DFT results

## SiC [#8]
DFT (PBEsol) results
volume per atom: 11.0 Å³/atom
experimental value: SiC (R3m): volume 10.35 Å³/atom (diffraction)